Simulation summary

In the lab, AlN (P63mc) shows a volume of 10.43 Å³/atom (diffraction). B1 AlN was studied in DFT-PBE, where its volume equals 8.4 Å³/atom.

Within BLYP, Sb4Al2N3As3 (space group P3m1, #156) (with the lattice vectors of In4Al2N3As3) is found to have a density of states within about 0.4 eV of the Fermi level of 0.358 states/eV per atom.

Ru6Ge2Si (space group P-6, #174) (ε_biax = -0.5% in the (0001) plane) was studied in PW91, where its density of states within about 0.2 eV of the Fermi level equals 0.832 states/eV per atom, its energy relative to the unstrained cell equals 0.891 meV/atom and its mean in-plane stress, positive in tension equals -1.979 GPa.

Within DFT-PBE, Ta2Nb4C3 (space group Cm, #8) is found to have a formation energy of -0.58 eV/atom.

Within DFT-PBE, GaAl2N3 (space group Cm, #8) (ε_biax = +2.4% in the (001) plane) is found to have a volume of 11.4 Å³/atom.

Within MS2, Ge2Si5C5 (space group Cm, #8) (12 GPa) (remark: doubtful: the cells may differ in a second way, such as a distortion that only some of them made, so their differences needn't come from the stated change) is found to have a density of states within about 0.4 eV of the Fermi level of 0.239 states/eV per atom.

In the lab, Cu (Fm-3m) shows a = 3.61 Å (fcc, 298 K) and a density of 8.9 g/cm³ (fcc, 298 K). face-centered cubic Cu was studied in DFT-PBE, where its lattice constant a equals 3.632 Å, its density equals 8.810 g/cm³ and its mean distance to the nearest neighbour equals 2.568 Å.

SnSrTi2O6 (space group P4mm, #99) was studied in PBE+U (remark: doubtful), where its electron effective mass equals 0.80 m_e.

In experiments on BaTiO3 (P4mm), the highest zone-centre phonon is 515 cm⁻¹ (single crystal, Raman). cubic BaTiO3 was studied in DFT-PBEsol (remark: without LO-TO splitting), where its highest zone-center phonon equals 466 cm-1.

Within MACE-MPA-0+D3(BJ) (machine-learned potential), Bi2Ru2O7 (space group Fd-3m) (-1.5% biaxial strain in the (110) plane) is found to have an energy relative to the unstrained cell of 4.651 meV/atom and a mean in-plane stress, positive in tension of -3.957 GPa.

Within DFT-r2SCAN, InGa2AlSb4 (space group R3m) (remark: doubtful: the gap is so narrow that the bands may be inverted) is found to have an electron effective mass of 0.03 m_e.

HfOs (space group Pm-3m) (-2% biaxial strain in the (111) plane) was studied in MACE-MPA-0 (machine-learned potential) (remark: without LO-TO splitting), where its highest zone-center phonon equals 156 cm-1.

LiSbF6 (space group R-3) was studied in DFT-PBEsol (remark: without LO-TO splitting), where its highest zone-center phonon equals 662 cm-1.

Within DFT-PBEsol, HfO2 (space group P42/nmc) (+1.5% biaxial strain in the (001) plane, other dimensions held) is found to have a mean distance to the nearest neighbour of 2.070 Å, a shortest distance from Hf to its first shell of neighbours of 2.070 Å and a longest distance from Hf to its first shell of neighbours of 2.070 Å.

FeCo2Pt (space group Pmm2, #25) (ε_[010] = +2.4%, uniaxial) was studied in DFT-PBEsol, where its magnetic moment equals 1.57 μB/atom.

Sc2BiAlO6 (space group P-6m2, #187) was studied in DFT-r2SCAN, where its volume equals 12.9 Å³/atom.